[PET-OMAD-S+D3(BJ) (machine-learned potential)] Si2GeO6 (C222, orthorhombic), biaxially strained by +2% in the (001) plane, cell otherwise fixed: energy relative to the unstrained cell = 8.563 meV/atom, mean in-plane stress, positive in tension = 4.612 GPa
[GGA-PBEsol] MnTe (P6_3/mmc, hexagonal), +3.6% isotropic strain within the (0001) plane: lattice constant a = 4.121 Å, lattice constant c = 12.52 Å, density = 6.585 g/cm³, mean distance to the nearest neighbour = 2.834 Å, shortest distance from Te to its first shell of neighbours = 2.820 Å, longest distance from Te to its first shell of neighbours = 2.877 Å [expt.: unstrained MnTe (α, NiAs type, P63/mmc): density = 6.08 g/cm³ (293 K, X-ray unit cell volume)]
[GGA-PBE] ordered PbHf0.5Ti0.5O3 (P4mm, tetragonal) (remark: doubtful): electron effective mass = 0.87 m_e
[GGA-PBE] PtCd2 (Fm-3m, cubic): calculated band gap = 0.00 eV
[GGA-PBEsol] Li2SbNbO6 (R-3, rhombohedral): formation energy = -2.17 eV/atom
[GGA-PBE] ordered In0.25Ga0.75N (Pm, monoclinic): hole mass (harmonic mean over directions) = 0.299 m_e
[LDA] ordered W0.25Mo0.75N (P3m1, trigonal): lattice constant a = 2.818 Å, lattice constant c = 22.55 Å, density = 11.30 g/cm³, mean distance to the nearest neighbour = 2.133 Å, shortest distance from W to its first shell of neighbours = 2.109 Å, longest distance from W to its first shell of neighbours = 2.181 Å
[GGA-PBE] Na2Li2OSe (R-3m, rhombohedral): volume = 18.2 Å³/atom
[GGA-PBEsol] NaLiNb2O6 (R3): calculated band gap = 3.17 eV
[GGA-PBEsol] PtNi7Ge7Si (Cm, monoclinic), +1.6% isotropic strain within the (001) plane (remark: doubtful): energy relative to the unstrained cell = 4.104 meV/atom
[GGA-PBE] WNbS3Se (P3m1, trigonal): density of states within about 0.2 eV of the Fermi level = 0.449 states/eV per atom
[PBE+D3] BaLi2 (P6/mmm, hexagonal): elastic constant C13 = 7.33 GPa, elastic constant C33 = 11.22 GPa, elastic constant C44 = 9.50 GPa, Poisson's ratio (Hill average) = 0.238, longitudinal speed of sound in a polycrystal = 2.848 km/s, transverse speed of sound in a polycrystal = 1.669 km/s
[PET-MAD-S 1.6 (machine-learned potential)] In3Ga2AlAs6 (P3m1): bulk modulus = 60 GPa
[GGA-PBEsol] In2AlP2Sb (P3m1, trigonal): formation energy = -0.19 eV/atom
[GGA-PBE] rhombohedral CsGeBr3 (R3m, rhombohedral) (remark: without LO-TO splitting): highest zone-center phonon = 174 cm-1 [expt.: highest zone-centre phonon = 160 cm⁻¹ (powder, unpolarised Raman)]
[r²SCAN] Sr2TiNbO6 (P4/mmm, tetragonal), +3% isotropic strain within the (001) plane: density of states within about 0.2 eV of the Fermi level = 0.236 states/eV per atom, energy relative to the unstrained cell = 26.01 meV/atom, mean in-plane stress, positive in tension = 10.27 GPa